With HSE06, we obtain for PtSnO4 (C2/m) a calculated minimum vertical gap between the valence and conduction bands of 3.85 eV, a calculated energy gap including spin-orbit interaction of 3.70 eV and a calculated smallest same-k valence-to-conduction gap with SOC of 3.75 eV.

With HSE06, we obtain for CsLiS3U (Cmcm) a calculated minimum vertical gap between the valence and conduction bands of 2.73 eV.

With HSE06, we obtain for terbium calcium oxyborate (Cm) (remark: 4f levels left out) a calculated minimum vertical gap between the valence and conduction bands of 6.21 eV.

With HSE06, we obtain for LuRbS3Zn (Cmcm) a calculated minimum vertical gap between the valence and conduction bands of 3.79 eV and a calculated energy gap including spin-orbit interaction of 3.67 eV.

Calculations on diboron tetrachloride (Pbca) with HSE06 yield a calculated minimum vertical gap between the valence and conduction bands of 4.00 eV and a calculated energy gap including spin-orbit interaction of 4.00 eV.

With HSE06, we obtain for GaNaOSe (Pmc2_1) a calculated minimum vertical gap between the valence and conduction bands of 3.44 eV and a calculated energy gap including spin-orbit interaction of 3.31 eV.

With HSE06, we obtain for Cs4Fe2S5 (P-1) a calculated minimum vertical gap between the valence and conduction bands of 2.57 eV.

With HSE06, we obtain for PbGa2S4 (Fddd) a calculated minimum vertical gap between the valence and conduction bands of 3.32 eV, a calculated energy gap including spin-orbit interaction of 2.76 eV and a calculated smallest same-k valence-to-conduction gap with SOC of 2.76 eV. Experimentally, it has a smallest direct gap of 2.91 eV (300 K, optical absorption) and a band gap of 2.67 eV (orthorhombic).

With HSE06, we obtain for C7H7BrSe (Pna2_1) a calculated minimum vertical gap between the valence and conduction bands of 3.95 eV and a calculated energy gap including spin-orbit interaction of 3.95 eV.

With HSE06, we obtain for As2Cs2Rb (C2/c) a calculated minimum vertical gap between the valence and conduction bands of 0.49 eV.

With HSE06, we obtain for SrAlCr2O8 (Cm) a calculated minimum vertical gap between the valence and conduction bands of 0.36 eV.

Calculations on AuICl2 (Pnma) with r2SCAN+rVV10 yield a calculated minimum vertical gap between the valence and conduction bands of 1.12 eV and a calculated energy gap including spin-orbit interaction of 1.01 eV.